DFT results

Task: estimate the r2SCAN result for Ba₃Dy₄O₉ (R32, rhombohedral) (remark: 4f levels left out).
Answer: calculated smallest direct gap 3.81 eV

Task: estimate the r2SCAN result for pyrochlore Y₂Pt₂O₇.
Answer: crystal density 8.55 g/cm3, ΔE vs. competing phases -120 meV per atom and cohesive energy 5.84 eV per atom

Q: What does r2SCAN give for HgZr₂TiS₆ (P3̄m1, trigonal)?
A: The crystal density is 4.33 g/cm3, the ΔE vs. competing phases is 36 meV per atom, the cohesive energy is 4.91 eV per atom and the electronic density of states at the Fermi level N(EF) is 0.11 per eV per atom.

Task: estimate the r2SCAN result for LaRhGe (P213).
Answer: ΔHf -1.0 eV per atom

Q: What does PBE give for A15 W?
A: The ΔHf is 0.1 eV per atom.

Q: What does PBE give for a (101)-oriented LaAu surface (Pnma, orthorhombic)?
A: The surface energy σ is 0.8 J m-2.

Q: What does PBE give for a (110)-oriented NiPtBe₂ surface (Fm3̄m, cubic) (no spin)?
A: The surface energy σ is 1.9 J m-2.

Experimentally, CaAgSb (Pnma) has a volume of 24.75 Å³/atom (diffraction).
Task: estimate the PBE result for CaAgSb (Pnma, orthorhombic).
Answer: V/N 25 A^3/atom

Task: estimate the r2SCAN result for Ca₂MnIrSi₂ (P2₁/m, monoclinic).
Answer: V/N 19 A^3/atom

Task: estimate the rev-vdW-DF2 result for Tl₂TiTeO₆ (R3, rhombohedral).
Answer: magnetization M 0.0 μ_B/atom

Q: What does PBE give for a (101)-oriented BaMg₂Si₂ surface (I4/mmm, tetragonal)?
A: The workfunction is 2.1 eV.

Q: What does r2SCAN+rVV10 give for ordered SnBi₂Te₀.₅Se₀.₅ (R3m, rhombohedral)?
A: The magnetization M is 0.0 μ_B/atom.

Task: estimate the PBE result for a (100)-oriented Ba₂Pt surface (Pnnm, orthorhombic).
Answer: workfunction 2.1 eV

Q: What does VASP (PBE-TS) give for ATO-type SiO2 at 310 K and 8 bar (CF4 alone)?
A: The heat of adsorption (−ΔH_ads) is 42.4 kJ mol⁻¹ and the barrier for diffusion through the framework is 1.14 RT.

Task: estimate the effective-mass theory with HSE06 parameters and dopant level result for InP with 1.1×10¹⁵ cm⁻³ Cd at +0.6% strain.
Answer: E_bind 39.5 meV

Q: What does r2SCAN+rVV10 give for YInF₆ (Amm2, orthorhombic)?
A: The ΔHf is -3.6 eV per atom.